Calculated properties

Calculations on RbPt2Ge2 (No. 69) with GGA-PBE yield a magnetic moment of 0.00 μB/atom.
Calculations on zinc-doped GaSb with a dopant concentration of 10^19.51 cm⁻³, annealed at 400 °C after growth at 400 °C, an anion share of 0.65 and a hydrogen partial pressure of 10^−1 bar with r2SCAN yield a log10 of the holes per cm³ of 19.51, an acceptor level of 0.0106 eV, a log10 of the solubility per cm³ of 20.61 and a supersaturation of -0.548 eV.
With r²SCAN, we obtain for LaNi4B (No. 191) a volume of 12.9 Å³/atom. As measured, it has a volume of 13.90 Å³/atom (diffraction).
With r²SCAN, we obtain for SrNiF6 (No. 166) a volume of 12.1 Å³/atom. In experiments on it, the volume is 12.02 Å³/atom (diffraction).
With r²SCAN, we obtain for the (001) face of HfV2 (No. 141) a work function of 3.71 eV.
With r2SCAN+rVV10, we obtain for Ta2NbCl7 (No. 87) a formation energy of -1.50 eV/atom.
With r2SCAN+rVV10, we obtain for Cs3(HF2)2I (No. 38) a formation energy of -2.30 eV/atom.
Calculations on NiAsP (No. 31) with r²SCAN yield a volume of 15.0 Å³/atom.